hexagonal Mn4GaGe (P-6m2) was studied in r2SCAN, where its formation energy equals -0.17 eV per atom.

trigonal MgZnScAlS5 (P3m1) was studied in r2SCAN, where its net magnetic moment equals 0.00 μB per atom.

Within revTPSS, cubic Fe3ZnN (Pm-3m) is found to have a formation energy of -0.09 eV per atom.

A (010) slab of monoclinic Cu2GeSb2S6 (Cm) was studied in r²SCAN+rVV10, where its surface energy equals 0.47 J/m².

Within r2SCAN, tetragonal ZrFeCo4Al2 (I41/amd) is found to have a volume of 12.6 Å³ per atom.

monoclinic BiOS (P21/m) (no spin) was studied in r²SCAN+rVV10, where its volume equals 19.6 Å³ per atom.

monoclinic Mg4SnB2 (Cm) was studied in r2SCAN, where its net magnetic moment equals 0.00 μB per atom.

Within r2SCAN, tetragonal CaNiN (P4/mmm) is found to have a volume of 14.8 Å³ per atom. Experimentally, CaNiN (P42/mmc) has a volume of 14.98 Å³/atom (diffraction).

monoclinic Ba2NiGe2P5 (C2/m) was studied in the learned potential PET-OMATPES, at its own relaxed structure and not DFT's, where its volume in a learned potential, at its own relaxed structure equals 22.98 Å³ per atom, its formation energy in a learned potential, at its own relaxed structures equals -0.593 eV per atom and its energy above rivals in a learned potential, at its own relaxed structures equals 152 meV per atom.

Within r2SCAN, GeTcO4 (C2/m) is found to have a net magnetic moment of 0.00 μB per atom.

rhombohedral Mn2GeSe5 (R-3m) was studied in r²SCAN+rVV10, where its calculated band gap equals 0.00 eV.

monoclinic AgNbSiS4 (P2/m) was studied in r²SCAN+rVV10, where its net magnetic moment equals 0.00 μB per atom.

Within r2SCAN, tetragonal Ac8Ru4O19 (P-4) is found to have a net magnetic moment of 0.00 μB per atom.

Within r²SCAN+rVV10, triclinic LaYNi2Te5 (P1) is found to have a formation energy of -1.03 eV per atom.

monoclinic TlGaSe2 (Cc) was studied in r2SCAN, where its electronic permittivity by r2SCAN equals 7.46. When TlGaSe2 (C2/c) is measured, the electronic permittivity is 7.84 (in the basal plane, 300 K, Wemple-DiDomenico fit to the visible and near-infrared index).

monoclinic CoCu2GeAs3 (C2/m) was studied in r²SCAN+rVV10, where its volume equals 15.6 Å³ per atom.

monoclinic TiGeMoO6 (Pc) was studied in r²SCAN+U, where its largest atomic moment equals 1.02 μB, its magnetisation equals 0.00 T and its lead of parallel spins over the best other order equals -73 meV per magnetic atom.

Within r2SCAN, a (100) slab of orthorhombic Y12FeCo4Pb (Immm) is found to have a work function of 2.94 eV.

tetragonal SrLaCuN2 (P4mm) was studied in r2SCAN, where its net magnetic moment equals 0.00 μB per atom.

Within r²SCAN+rVV10, monoclinic LaBiRuO5 (C2/m) is found to have a density of 7.90 g/cm³, an energy above competing phases of 28 meV/atom and a cohesive energy of 5.53 eV/atom.

trigonal V3PdSb3 (P3) was studied in r²SCAN+rVV10, where its density equals 7.62 g/cm³, its energy above competing phases equals 89 meV/atom, its cohesive energy equals 4.19 eV/atom and its states at Fermi level equals 0.51 per eV per atom.

Within r2SCAN, monoclinic PdAl2O4 (P21/c) is found to have a volume of 10.3 Å³ per atom.

Within r²SCAN+rVV10, trigonal Ni2MnTe6 (P-31m) is found to have a largest atomic moment of 3.51 μB, a magnetisation of 0.17 T, a size of the spin polarisation at Fermi level of 34 % and a lead of parallel spins over the best other order of 10 meV per magnetic atom.

cubic CsPbAsSe3 (P213) was studied in r2SCAN, where its density equals 4.66 g/cm³, its energy above competing phases equals 25 meV/atom and its cohesive energy equals 3.03 eV/atom.